Compound; Space group; Case; Functional; Remark; Valence band maximum below the vacuum level [eV]; observed
GeO2; C2/m; (001) surface, 19.6 Å film; HISS; -; 10.44; -
GaIn5TeSe5; Cm, monoclinic; sheet, 1 monolayer; DFT-LDA; doubtful; 5.81; -
AgSbS; Pnma, orthorhombic; (100) surface, 18.5 Å thick film; rev-vdW-DF2; -; 4.85; -
LiC2HO2; P-1, triclinic; (010) surface, 4.7 Å thick film; HSE06@PBE; -; 7.28; -
ordered Cd0.2Hg0.2Zn0.6Te; R3m, rhombohedral; (11-20) surface, 6.6 Å thick film; r2SCAN meta-GGA; -; 5.41; -
ordered Ba0.5Ca1.5Ge; Pmc21, orthorhombic; (110) surface, 8.6 Å thick film; HISS+SOC; -; 2.53; -
InCd2NaS4; I-42m, tetragonal; (100) surface, 12.1 Å thick film; DFT-LDA; -; 5.72; -
Te2As2Se; -; sheet; HISS; -; 5.38; -
SrTiO3 (strontium titanium trioxide); P21/m, monoclinic; (100) surface, 10.8 Å thick film; HSE06 hybrid DFT; -; 6.46; SrTiO3 (cubic perovskite, Pm-3m): ionisation energy = 7.5 eV ((001) face, photoelectron spectroscopy)
ordered In0.4Al0.6P0.8Sb0.2; Cm, monoclinic; (010) surface, 8.2 Å thick film; mBEEF; -; 5.79; -
Sn3Ge3S4Se8; -; sheet; HSE06 hybrid DFT; -; 6.32; -
BeZnS2; -; (010) film, about 12 Å thick ({10-10} on the underlying hexagonal axes), with Te for the outermost S; r2SCAN meta-GGA; -; 4.44; -
imiterite (HgAg2S2); P21/c, monoclinic; (010) surface, 3.9 Å thick film; r2SCAN meta-GGA; -; 5.56; -
Sb2S3 (diantimony trisulfide); -; sheet; HSE06 hybrid DFT; -; 5.35; -
ordered In0.2Ga0.8Sb; Imm2, orthorhombic; (100) surface, 8.8 Å thick film; BEEF-vdW; -; 4.75; -
TlF (thallium monofluoride); -; (010) film, ~9 Å thick, outermost Tl replaced by Cs; DFT-LDA; -; 4.57; -
Pb2SeTe; Pmn21; (100) surface, 6.8 Å film; r2SCAN meta-GGA; -; 4.73; -
Fr2Se3; Cmc21, orthorhombic; (110) surface, 19.5 Å thick film; HISS; -; 4.50; -
Tl2Cu2SnSe4; Fmm2; (110) surface, 12.0 Å film; r2SCAN meta-GGA; -; 5.25; -
YSeO3F; P21/c; (001) surface, 10.6 Å film; DFT (PBEsol); -; 7.33; -
Ra2TeH2; -; (101) film, about 8 Å thick (on the ordered crystal's own axes), with F for the outermost H; HSE06 hybrid DFT; -; 2.91; -
In3GaPAs3; P3m1; (11-20) surface, 4.2 Å film; r2SCAN meta-GGA; -; 5.67; -
ordered In0.4Ga0.6As0.2Sb0.8; Imm2, orthorhombic; (100) surface, 8.7 Å thick film; vdW-DF3-opt1; -; 4.68; -
Th2S2SeH2; -; Ce at the Th position (Ce(Th)) in a sheet, x_Ce = 25%; rev-vdW-DF2+U; doubtful; 7.35; -
Rb2LiAlF6; P-3m1; (11-20) surface, 5.9 Å film; HSE06 hybrid DFT; -; 8.65; -
Al2AsBi; I-42d, tetragonal; (110) surface, 4.3 Å thick film; HSE06 hybrid DFT; -; 5.49; -
Al5Ga2N7; C2/m, monoclinic; (100) surface, 9.1 Å thick film; HSE12s; doubtful: the cells may differ in a second way, such as a distortion that only some of them made, so their differences needn't come from the stated change; 5.56; -
Ba2CaWO6; Fm-3m; (110) surface, 5.9 Å film; r2SCAN+rVV10; -; 5.11; -
In5N2As2Sb; R3m; (11-20) surface, 6.0 Å film; DFT (PBEsol); -; 4.67; -
ordered ZrSe1.5Te0.5; Cm, monoclinic; sheet, 1 monolayer; HSE03; doubtful: this k-mesh is coarse for a metal; 5.39; -
Ga6Te5Se; -; sheet; r2SCAN meta-GGA; doubtful; 5.30; -
SnInSe3; P-1, triclinic; (001) surface, 7.2 Å thick film; optPBE-vdW; -; 5.22; -